1. MgZnTe2 (R-3m): PET-MAD-S 1.6 (machine-learned potential) cell volume per atom 25.2 Å³/atom
2. Ti2InC (P63/mmc), at 6 GPa: GGA-PBEsol cell volume per atom 14.1 Å³/atom
3. LiBSe2 (P3m1), +3% biaxial strain in the (0001) plane, other dimensions held: revPBE+D3(BJ) total energy per atom referenced to zero strain 14.75 meV per atom, mean in-plane normal stress in the tension-positive convention 4.196 GPa
4. Cd3Ga2O6 (R3m): MACE-MPA-0 (machine-learned potential) cell volume per atom 13.8 Å³/atom
5. strontium cerium oxide (P3m1): MACE-MPA-0 (machine-learned potential) cell volume per atom 15.7 Å³/atom
6. W3MoSi8 (P2/m), -2.4% (010) biaxial strain: GGA-PBEsol longest W bond length in the first coordination shell 2.610 Å, strain component in the direction normal to (010) 0.863 %
7. InB3N4 (P-6m2): rVV10 cell volume per atom 12.7 Å³/atom
8. ZnGeCl6, sheet, using the CdGeCl6 cell parameters: HSE06@PBE calculated E_gap 3.93 eV
9. Mg3CdZn4O8 (Pm), +2% uniaxial deformation along [001], cell otherwise fixed: GGA-PBEsol mean nearest-neighbor separation 1.994 Å, shortest Mg nearest-neighbour distance 1.974 Å, longest Mg bond length in the first coordination shell 2.019 Å
10. NaScO2 (I41/amd), 1.5 GPa: HSE06 hybrid DFT calculated E_g (direct) 5.331 eV
11. CsCl-type caesium auride, +2% uniaxial deformation along [110], cell otherwise fixed: B3LYP calculated E_gap 1.98 eV; vs experimental value: unstrained CsAu (Pm-3m): optical gap = 2.6 eV (optical absorption)
12. CaAlVO5 (P3121): PBE+U lattice constant a 7.079 Å, c-axis lattice parameter 7.935 Å
13. HgI2, sheet, on the lattice of CdI2: GGA-PBE mean nearest-neighbor separation 3.059 Å, vertical height h between the lowest and highest atoms 3.542 Å, mean distance between the mercury site and the 6 closest atoms 3.059 Å
14. FeCoNi2 (R-3m), -1.5% (0001) biaxial strain, out-of-plane dimension fixed: GGA-PBEsol density of electronic states g(E) within roughly 0.2 eV on either side of the Fermi level 1.004 states/eV per atom, mean Fermi velocity ⟨v_F⟩ 3.206 10⁵ m/s, spin polarization near the Fermi level -60.98 %, largest single-site spin moment (m_max) 2.329 Bohr magnetons, total energy per atom referenced to zero strain 9.228 meV per atom, mean in-plane normal stress in the tension-positive convention -8.691 GPa
15. rock-salt niobium mononitride: GGA-PBEsol bulk modulus K 333 GPa; vs experimental value: bulk modulus = 292 GPa (single crystal, from measured single-crystal elastic constants)
16. Ta2CrC3 (P-3m1): LDA (VWN) density of electronic states g(E) within roughly 0.2 eV on either side of the Fermi level 0.501 states/eV per atom, spin polarization near the Fermi level 34.15 %, largest single-site spin moment (m_max) 1.412 Bohr magnetons